Simulation summary

Calculations on orthorhombic Al3BN4 (Imm2, No. 44) with r2SCAN meta-GGA yield a mean atomic volume of 9 Å³/atom.

With TASK, we obtain for orthorhombic KCa2BiO5 (Immm, No. 71) a calculated VBM–CBM gap of 2.5 eV.

With r2SCAN meta-GGA, we obtain for PbBeZnSe3 (P3m1) a formation enthalpy of -0.6 eV/atom.

With PET-OMat-S (machine-learned potential), we obtain for cubic CrRuFeGa (F-43m, No. 216) a Hill shear modulus of 82.82 GPa, an E_VRH of 217.3 GPa, an elastic stiffness c11 of 276.3 GPa, an elastic stiffness c12 of 151.0 GPa, an elastic stiffness c44 of 99.84 GPa and a ν_H of 0.312.

Calculations on Ba2SnTe3 (P-3m1) with r2SCAN meta-GGA yield a mean atomic volume of 40 Å³/atom.

With r2SCAN meta-GGA, we obtain for trigonal RbLiPbF6 (P312, No. 149) (with the lattice vectors of RbLiGeF6) (remark: doubtful) a hole eff. mass (directional harmonic avg.) of 7.261 m₀.

With DFT (PBEsol), we obtain for VCoNiSi3 (R3m) (+1.5% uniaxial strain along [1-100]) a mean atomic volume of 13 Å³/atom.

Calculations on monoclinic Co7Sn3 (C2/m, No. 12) with DFT (PBEsol) yield a ⟨d⟩ from the Co site to its 12 NNs of 2.632 Å.

With DFT-LDA, we obtain for monoclinic Sc2In2Al3Sb7 (Cm, No. 8) an average DOS within approximately ±0.4 eV of the Fermi level of 0.482 states/eV per atom.

With PET-OMat-S (machine-learned potential), we obtain for monoclinic Ta3TeSe5 (Cm, No. 8) (remark: doubtful: it includes the strain energy of another functional's geometry) a formation enthalpy of -0.7 eV/atom.

With r2SCAN meta-GGA, we obtain for Ba3HfMn2O9 (P-3m1) (+4.5% shear strain between [0001] and [11-20]) a nearest-neighbor distance averaged over all atoms of 2.095 Å, a shortest Ba nearest-neighbour distance of 2.702 Å and a distance from Ba to its farthest first-shell neighbor of 2.932 Å.

Calculations on monoclinic Ag4Hg2Sn2SOTe6 (Cm, No. 8) with DFT (PBEsol) yield a formation enthalpy of -0.1 eV/atom.

As measured, Sr2ScRuO6 (P21/c) has an ordered moment of 1.97 μB (for Ru, 3 K, neutron powder diffraction). Calculations on cubic Sr2ScRuO6 (Fm-3m, No. 225) with r2SCAN meta-GGA (remark: not the ground state) yield a maximum site-projected spin moment of 2.039 μB.

With r2SCAN meta-GGA, we obtain for monoclinic K4Co7O16 (P21, No. 4) (remark: doubtful: a label or description may not fit the structure that was computed) a unit-cell edge length c of 9.210 Å.

With rev-vdW-DF2, we obtain for La2GeI2 (R-3m) (at 4 GPa) a volumetric change of -10.47 %.

With HSE06 hybrid DFT, we obtain for orthorhombic TiNbCo5Pt (Pmm2, No. 25) a mean atomic volume of 12 Å³/atom.

With DFT (PBEsol), we obtain for ZrTi2NiSi4 (Pm) (-2.4% biaxial strain in the (001) plane) an average DOS within approximately ±0.2 eV of the Fermi level of 0.582 states/eV per atom, an energy difference ΔE with respect to the unstrained lattice of 10.31 meV atom⁻¹ and an average in-plane normal stress (+ tensile, − compressive) of -4.420 GPa.

With PET-OMAD-S+D3(BJ) (machine-learned potential), we obtain for C14H24Pb2 (C2/m) (remark: without LO-TO splitting) a highest phonon wavenumber at q = 0 (without LO–TO splitting) of 3097 cm-1.

With RPA@r2SCAN, we obtain for hexagonal Zr4GeC2Se (P-6m2, No. 187) a formation enthalpy of -1.1 eV/atom.

With r2SCAN-L, we obtain for hexagonal Sb2Te (P-3m1, No. 164) (shear strain of +3% between the [11-20] and [1-100] directions) an average DOS within approximately ±0.2 eV of the Fermi level of 0.078 states/eV per atom.

Calculations on tetragonal AuNi2VS4 (P-42m, No. 111) (with the lattice vectors of AgNi2VS4) with HSE06 hybrid DFT yield a maximum site-projected spin moment of 0.926 μB.

With OFR2, we obtain for monoclinic Au8Ag3 (C2/m, No. 12) ((001)-plane biaxial strain: +1.5%) (remark: doubtful: the k-mesh, or the interpolation on it, may be too coarse) an average DOS within approximately ±0.4 eV of the Fermi level of 0.268 states/eV per atom.

Calculations on orthorhombic MoIr2Co (Amm2, No. 38) with HSE06 hybrid DFT yield an average DOS within approximately ±0.2 eV of the Fermi level of 0.345 states/eV per atom, a DOS spin polarization near E_F of 26.91 % and a maximum site-projected spin moment of 2.064 μB.

With r2SCAN meta-GGA, we obtain for tetragonal SiTa (I-4m2, No. 119) an average DOS within approximately ±0.2 eV of the Fermi level of 0.468 states/eV per atom and a Fermi-surface average of v_F of 6.975 10⁵ m/s.